First-principles data

- CsCl-type rubidium bromide (space group No. 221), in the CsBr lattice: GW (G0W0@PBE) computed bandgap 6.24 eV [lab value: unstrained RbBr (NaCl structure, Fm-3m): band gap 7.51 eV]
- monoclinic GaInO₃ (space group No. 8): GGA-PBEsol (remark: doubtful) reciprocal of the direction-averaged inverse hole effective mass 3.572 m_0
- cubic AlCs₂F₆Na (space group No. 225): GGA-PBEsol average electron effective mass 0.45 m_0
- trigonal GeNi₃PtSi (space group No. 156): SevenNet-l3i5 (machine-learned potential) atomic volume 13.1 A^3/atom
- monoclinic Ge₂Ni₃PtSi₂ (space group No. 6), +3.6% biaxial strain parallel to (100): GGA-PBEsol cell length a 5.118 angstrom, lattice parameter b 3.581 angstrom, unit cell dimension c 5.990 angstrom, ρ_calc 8.663 g/cc, average nearest-neighbour interatomic distance 2.337 angstrom, d_min(Ge–first shell) 2.393 angstrom
- monoclinic Al₇As₂N₂P₃ (space group No. 8): PET-MAD-S 1.6+D3(BJ) (machine-learned potential) atomic volume 17.3 A^3/atom
- trigonal O₉Pb₃Ti₂Zr (space group No. 164): GGA-PBE reciprocal of the direction-averaged inverse hole effective mass 0.522 m_0
- orthorhombic O₈SiZr₃ (space group No. 25): revPBE (remark: doubtful: it includes the strain energy of another functional's geometry) ΔE_f -2.87 eV/atom
- orthorhombic Pt₂Si₃V (space group No. 26), +2% biaxial strain parallel to (001): r²SCAN atomic volume 14.7 A^3/atom
- trigonal Ag₂CoGeO₄ (space group No. 164), -1% biaxial strain parallel to (10-10): PBE+D3(BJ) atomic volume 12.6 A^3/atom
- 2H-silver indium oxide, -3% (0001) biaxial strain, out-of-plane dimension fixed: r²SCAN computed bandgap 0.71 eV [lab value: unstrained AgInO2 (3-layer polytype, R-3m): band gap 2.05 eV (powder, diffuse reflectance)]
- LaNdH6 (space group R-3m), -3% uniaxial strain along [11-20], other dimensions held: PET-OMat-S (machine-learned potential) E_strain 4.871 meV atom⁻¹, tension-positive uniaxial stress -5.093 GPa
- InGaNAs (space group P3m1): r²SCAN (remark: doubtful) Fermi velocity averaged over the Fermi surface 3.409 10⁵ m/s
- TeMoO6 (space group P4mm): GGA-PBEsol (remark: doubtful) reciprocal of the direction-averaged inverse hole effective mass 1.455 m_0
- cubic IrMgO₆Pb₂ (space group No. 225): LAK density of electronic states g(E) within roughly 0.2 eV on either side of the Fermi level 0.616 states/eV per atom
- tetragonal GeSi₅ (space group No. 119), at p = 4 GPa: GGA-PBEsol volumetric strain -3.999 %
- rock-salt strontium sulfide (space group No. 225), +3% uniaxial strain parallel to [001]: PBEsol+D3(BJ) lowest optical-branch frequency at the BZ center (negative for an imaginary mode) 154.3 1/cm
- monoclinic ordered In₀.₅Ga₀.₅N (space group No. 8), +3% uniaxial strain parallel to [001]: PBE0@PBE computed E_g^dir 2.081 eV [lab value: In0.5Ga0.5N (alloy, wurtzite, P63mc): band gap 1.75 eV (film, 295 K, optical absorption)]
- trigonal ReS₂Se₂Ti (space group No. 156): rev-vdW-DF2 computed bandgap 0.00 eV
- Ag (silver): r²SCAN Fermi velocity averaged over the Fermi surface 14.68 10⁵ m/s, direction-averaged Drude plasma frequency 9.327 eV, ρ × λ (directional average) 8.505 10⁻¹⁶ Ω m² [lab value: plasma energy 8.9 eV (Drude fit to optical data)]
- cubic LiH (lithium hydride) (space group No. 225): MACE-MPA-0 (machine-learned potential) atomic volume 8.0 A^3/atom [lab value: volume 8.16 Å³/atom (diffraction)]
- orthorhombic Ba₂La₂O₁₁V₄ (space group No. 65): r²SCAN net spin moment 0.00 μB/atom
- monoclinic ordered Ge₀.₈₇₅Si₀.₁₂₅ (space group No. 12), +1% biaxial strain parallel to (001): PET-OMAD-S (machine-learned potential) E_strain 2.044 meV atom⁻¹, average in-plane stress (tensile positive) 1.432 GPa
- monoclinic Al₃N₆Sc₂Y (space group No. 8): PET-OMat-S (machine-learned potential) atomic volume 10.7 A^3/atom